Calculated properties

[PBE] ZnWO4 (space group P2/c): a-axis length = 4.739 Å, b-axis length = 5.819 Å, lattice parameter c = 4.978 Å, calculated density = 7.579 g/cm3, mean nearest-neighbor separation = 1.893 Å, conventional-cell β = 90.88 deg [measured: a = 4.699, b = 5.729, c = 4.937 Å (single crystal, 293 K, single-crystal X-ray diffraction, on the paper's own axes), density = 7.87 g/cm³]
[PBE] BaAg2S2 (space group P-3m1): a-axis length = 4.417 Å, lattice parameter c = 7.272 Å, calculated density = 5.638 g/cm3, mean nearest-neighbor separation = 2.777 Å, minimum interatomic distance = 2.680 Å [measured: a = 4.386, c = 7.194 Å (diffraction)]
[PBE] alpha-Zr (space group P63/mmc): a-axis length = 3.232 Å, lattice parameter c = 5.171 Å [measured: a = 3.231, c = 5.146 Å (α, hexagonal)]
[PBEsol] FeNiAs4 (space group R-3m), Si_As (4-fold site), 1 in 16: a-axis length = 4.079 Å, lattice parameter c = 19.28 Å, average distance from the impurity site to the 4 nearest atoms = 2.412 Å, volume change per atom = -1.191 %
[PBE+D3(BJ)] ordered In0.5Ga0.5S (space group P-6m2), P_S (next to 3 Ga), 25% P: a-axis length = 3.792 Å, lattice parameter c = 15.37 Å, average distance from the impurity site to the 3 nearest atoms = 2.296 Å, volume change per atom = 0.421 %
[PBE] CsRbI2 (space group R-3m): a-axis length = 5.417 Å, lattice parameter c = 26.61 Å
[PBEsol] 2H-SiC (space group P63mc), under -0.75% of biaxial strain in the (0001) plane: a-axis length = 3.052 Å, lattice parameter c = 5.068 Å [measured: unstrained SiC (2H (wurtzite), P63mc): a = 3.08, c = 5.05 Å]
[r²SCAN] ordered PbS0.8Se0.2 (space group C2/m): a-axis length = 14.10 Å, b-axis length = 4.253 Å, lattice parameter c = 10.42 Å, calculated density = 7.586 g/cm3, mean nearest-neighbor separation = 2.987 Å, conventional-cell β = 119.5 deg
[PBEsol] KLaFeTaO6 (space group P4mm), N_O (site 1 of 4), 8.33% N (remark: not the ground state): a-axis length = 3.935 Å, lattice parameter c = 7.753 Å, average distance from the impurity site to the 2 nearest atoms = 1.947 Å, volume change per atom = -1.393 %
[PBE] AuCu5 (space group P2/m): a-axis length = 4.535 Å, b-axis length = 2.711 Å, lattice parameter c = 6.405 Å, calculated density = 10.86 g/cm3, mean nearest-neighbor separation = 2.569 Å, conventional-cell β = 91.11 deg
[PBE] Cu2MnNiAs2 (space group P21/m), Sb_As (9-fold site), 12.5% Sb: a-axis length = 6.523 Å, b-axis length = 3.686 Å, lattice parameter c = 7.402 Å, average distance from the impurity site to the 9 nearest atoms = 2.672 Å, volume change per atom = 1.736 %
[PBEsol] Zr2Ga (space group I4/mcm), Zn substituting for Ga, 1 in 8: a-axis length = 6.632 Å, lattice parameter c = 5.373 Å, average distance from the impurity site to the 10 nearest atoms = 2.818 Å, volume change per atom = -0.203 %